DFT results

BaCaIrO₄ (I4mm), with the lattice vectors of BaSrIrO₄ by DFT-PBE -> magnetic moment per atom 0.08 Bohr magnetons per atom
SnNiPF (P4/mmm), at 12 GPa by DFT-HSE06 (remark: doubtful: the cells may be in different spin or electronic states, so their differences needn't come from the stated change) -> magnetic moment per atom 0.25 Bohr magnetons per atom
rutile CrO₂, +0.5% [001] uniaxial strain by DFT-PBEsol -> magnetic moment per atom 0.67 Bohr magnetons per atom [measured: unstrained CrO2 (rutile, P42/mnm): saturation moment per atom = 0.6667 μB (powder, 10 K, magnetometry)]
CdCoO₂ (R3̄m), biaxially strained by -3.6% in the (112̄0) plane by DFT-PBEsol -> magnetic moment per atom 0.76 Bohr magnetons per atom